First-principles data

Crystal & Symmetry & observed & Method & Volume [Å³ per atom] \\
\hline
Ge$_{2}$LaLiPt$_{2}$ & P$\bar{3}$m1 & - & r2SCAN meta-GGA & 18.6 \\
Ag$_{2}$CuNpO$_{6}$ & C2/m & - & r2SCAN+U & 13.2 \\
Hf2BCl2 & R-3m & - & r2SCAN+rVV10 & 18.6 \\
La2Rh4CuGa3 & P-4m2 & - & r2SCAN meta-GGA & 18.5 \\
PPd$_{8}$ & I4/mmm & - & r2SCAN meta-GGA & 14.6 \\
CoF$_{6}$Mg & P$\bar{3}$1c & - & r2SCAN+U & 10.9 \\
CuLaTe$_{2}$ & P2$_{1}$/c & - & r2SCAN+rVV10 & 27.7 \\
C9H7I2Mo & P-1 & volume = 13.57 Å³/atom (291 K, diffraction) & r2SCAN+rVV10 & 13.1 \\
BeI$_{4}$InRb & P2$_{1}$/m & - & r2SCAN+rVV10 & 37.8 \\
GdMo$_{5}$O$_{8}$ & P2$_{1}$/c & - & r2SCAN+U & 12.7 \\
ScMgIn2 & P4/mmm & - & r2SCAN meta-GGA & 21.8 \\
Ga$_{4}$Ni$_{3}$Y & P4/mmm & - & r2SCAN meta-GGA & 15.6 \\